Calculated properties

In experiments on LiGaTe2 (I-42d), the band gap is 2.41 eV (chalcopyrite, single crystal, 298 K). We ran r2SCANh on chalcopyrite lithium gallium telluride and found that its theoretical min. direct gap is 2.72 eV.

As measured, CaI2 (P-3m1) has a = 4.48 Å (CdI2 type). When CaI2 (calcium iodide) in P-3m1, no. 164 is calculated with vdW-DF3-opt2, the cell parameter a is 4.438 Å and the lattice parameter c is 6.906 Å.

In experiments on Tl3CuNb2Se12 (P21/c), the volume is 26.09 Å³/atom (175 K, diffraction). When Tl3CuNb2Se12 in P21/c, no. 14 is calculated with vdW-DF3-opt2, the volume is 26 Å^3/atom.

Measurements on CeO2 (Fm-3m) find a = 5.4 Å (fluorite, powder, X-ray diffraction). We ran RPBE on ceria (CeO2) in Fm-3m and found that its cell parameter a is 5.506 Å.

As measured, CoS2 (Pa-3) has a volume of 14.16 Å³/atom (295 K, diffraction). We ran DFT (PBE) on CoS2 in Pa-3 and found that its volume is 14 Å^3/atom.

When YNiSi3 in Cmmm is calculated with r2SCAN meta-GGA, the cohesive energy E_coh is 5.26 eV per atom.

As measured, Fe2MnSi (Fm-3m) has a saturation moment per atom of 0.575 μB (saturation magnetization). We ran vdW-DF-cx on Fe2MnSi in Fm-3m, no. 225 (remark: in its own antiferromagnetic order) and found that its total magnetic moment per atom is 0.0 Bohr magnetons per atom.

We ran HSE06 hybrid DFT on tetragonal lanthanum oxychloride (r2SCAN-optimized structure) and found that its theoretical band gap Eg is 5.7 eV.

Experimentally, PbSe (Fm-3m) has a band gap of 0.26 eV (NaCl type, at L). When rock-salt PbSe in Fm-3m (on the r2SCAN+rVV10 structure) is calculated with LC-ωPBE, the theoretical band gap Eg is 4.4 eV.

We ran r2SCAN0 on Cs2HgSn3Se8 in P212121, no. 19 and found that its E_f is -0.8 eV per atom.

We ran BEEF-vdW on full-Heusler Ru2TiSi and found that its volume is 14 Å^3/atom.

Measurements on ZnO (P63mc) find a highest zone-centre phonon of 552 cm⁻¹ (the silent B1 mode, at 10 K, by inelastic neutron scattering, on a single crystal). We ran RPBE on ZnO (zinc oxide) (remark: without LO-TO splitting) and found that its maximum zone-center phonon frequency (no LO-TO splitting) is 492 cm-1.

We ran optB86b-vdW on KGaSnSe4 in I222 and found that its E_f is -0.7 eV per atom.

We ran rev-vdW-DF2 on GdPd3 in Pm-3m, no. 221 and found that its Gd spin magnetic moment ms is 6.93 μ_B.

When perovskite potassium copper fluoride in I4/mcm, no. 140 is calculated with rev-vdW-DF2, the E_f is -2.2 eV per atom.

When CuAl2O4 in Fd-3m is calculated with rVV10, the total magnetic moment per atom is 0.1 Bohr magnetons per atom.

When Fe3C (Pnma) is measured, the formation enthalpy is 24.996 kJ/mol (298 K). We ran HSE06 hybrid DFT on cementite (Fe3C) in Pnma and found that its E_f is 0.2 eV per atom.

We ran DFT-LDA on BaAg2SnS4 in I222, no. 23 and found that its E_f is -0.8 eV per atom.

When MoI2 (molybdenum diiodide) in Cmce, no. 64 is calculated with r2SCAN0, the theoretical band gap Eg is 3.5 eV.

We ran r2SCAN0 on BaSm2ZnO5 in Pnma, no. 62 and found that its ε∞ is 3.89.

When BiPS4 (bismuth thiophosphate) in Ibca, no. 73 (r2SCAN+rVV10 optimized structure) is calculated with CAM-B3LYP, the theoretical min. direct gap is 4.90 eV.

When GdVO4 (gadolinium vanadate) in I41/amd, no. 141 is calculated with r2SCAN+D4 (remark: in its own antiferromagnetic order), the total magnetic moment per atom is 0.0 Bohr magnetons per atom.

We ran B3LYP on Cs2CrO4 (cesium chromate) in Pnma, no. 62 and found that its theoretical min. direct gap is 4.99 eV.

We ran vdW-DF2 on delafossite LaCuO2 in R-3m, no. 166 and found that its theoretical band gap Eg is 2.7 eV.